With PBE+D3(BJ), we obtain for Zn₂Cd₃MgO₆ in Cm, No. 8 ((001)-plane biaxial strain: +1.6%) a theoretical min. direct gap of 0.391 eV.

With HSE06@PBE, we obtain for SrNaP in P6̄2m, No. 189 ((0001)-plane biaxial strain: -1%) a theoretical min. direct gap of 2.094 eV.

Experiment gives unstrained GaAs (sphalerite, F-43m) a band gap of 1.43 eV (at Γ). With DFT (PBEsol), we obtain for wurtzite GaAs (+1.2% axial strain in the [112̄0] direction) a theoretical min. direct gap of 0.351 eV.

When unstrained MgO (cubic, Fm-3m) is measured, the band gap is 7.5 eV. Calculations on rock salt MgO (-0.75% axial strain in the [110] direction) with GW (G0W0@PBE) yield a theoretical min. direct gap of 6.929 eV.

With GW (G0W0@PBE), we obtain for half-Heusler CoTiSb (+2.4% biaxial strain in (111), no Poisson relaxation) a theoretical min. direct gap of 1.826 eV.

Calculations on MgNaAs in P4/nmm, No. 129 (-2.25% biaxial strain in (001), no Poisson relaxation) with GW (G0W0@PBE) yield a theoretical min. direct gap of 1.875 eV.

With DFT (PBEsol), we obtain for K3RbSeTe4 in Imm2 (-1.5% biaxial strain in the (001) plane) a theoretical min. direct gap of 0.886 eV.

Calculations on W3MoSe8 in P-6m2 with LAK yield a theoretical min. direct gap of 1.253 eV.

Calculations on a sheet of SbAsN2 with HSE06@PBE yield a theoretical min. direct gap of 2.724 eV.

Calculations on Al₂Ga₃InN₆ in Cm, No. 8 ((001)-plane biaxial strain: +1%) with HSE06@PBE yield a theoretical min. direct gap of 2.819 eV.

With PBE0, we obtain for SnGeSi₆ in P4̄2m, No. 111 (P = 6 GPa) a theoretical min. direct gap of 1.299 eV.

With DFT-LDA, we obtain for a nanosheet of CrWO₆ (strained +3% along both in-plane axes) a theoretical min. direct gap of 1.050 eV.

With HSE06@PBE, we obtain for CsCNS in Pnma, No. 62 (shear strain of +1.2% between the [010] and [001] directions) a theoretical min. direct gap of 5.398 eV.

Calculations on 2H-InCuO₂ in P6₃/mmc, No. 194 with DFT (PBE) yield a theoretical min. direct gap of 0.589 eV.

Calculations on Zn₃SiO₅ in P4/nmm, No. 129 ((001)-plane biaxial strain: -0.5%) with PBE0@PBE yield a theoretical min. direct gap of 4.219 eV.

Experimentally, AlN (F-43m) has a smallest direct gap of 5.93 eV (film, spectroscopic ellipsometry). With HSE06 hybrid DFT, we obtain for AlN in P6₃/mmc, No. 194 (initially NiAs-type) a theoretical min. direct gap of 6.254 eV.

In the lab, WO3 (P21/c) shows a smallest direct gap of 3.5 eV (direct optical gap, photoelectrochemical). Calculations on WO₃ in P4/nmm, No. 129 with HSE06 hybrid DFT yield a theoretical min. direct gap of 1.702 eV.

Calculations on SnTi2SiO8 in Cmm2 with DFT (PBEsol) yield a theoretical min. direct gap of 1.644 eV.

Calculations on a nanosheet of GeBi₂Te₄ with HSE06@PBE yield a theoretical min. direct gap of 1.559 eV.

Calculations on InGa2AlO6 in R3 with DFT (PBE) yield a theoretical min. direct gap of 2.470 eV.

Calculations on NbTaSc₂O₈ in I4̄, No. 82 with vdW-DF2 yield a theoretical min. direct gap of 3.646 eV.

With HSE06@PBE, we obtain for wurtzite SiGe a theoretical min. direct gap of 0.967 eV.

Calculations on TeF₄ in P2₁2₁2₁, No. 19 with HSE06@PBE yield a theoretical min. direct gap of 5.229 eV.

With HSE06@PBE, we obtain for SrCsF₃ in Pm3̄m, No. 221 a theoretical min. direct gap of 8.307 eV.

Calculations on Zr₃Si₃N₈ in R3, No. 146 with HSE06@PBE yield a theoretical min. direct gap of 3.858 eV.

With DFT (PBEsol), we obtain for InGa5PAs5 in P3m1 (remark: doubtful: the gap is so narrow that the bands may be crossed or inverted) a theoretical min. direct gap of 0.043 eV.

With DFT (PBE), we obtain for a nanosheet of SnMg₂Br₆ (strained +0.8% along both in-plane axes) a theoretical min. direct gap of 3.216 eV.

With rev-vdW-DF2, we obtain for Pb4SSe3 in Pm (at 2 GPa) a theoretical min. direct gap of 0.173 eV.

With HSE06@PBE, we obtain for PbHfSr₂O₆ in Fm3̄m, No. 225 a theoretical min. direct gap of 4.305 eV.

With DFT (PBE), we obtain for TiSi₂O₆ in C2, No. 5 ((001)-plane biaxial strain: +1.5%) a theoretical min. direct gap of 4.182 eV.

Calculations on Ga₃P₂As in I4̄m2, No. 119 with PBE0 yield a theoretical min. direct gap of 2.595 eV.

With r2SCAN meta-GGA, we obtain for GaScO₃ in P6₃/mmc, No. 194 a theoretical min. direct gap of 3.631 eV.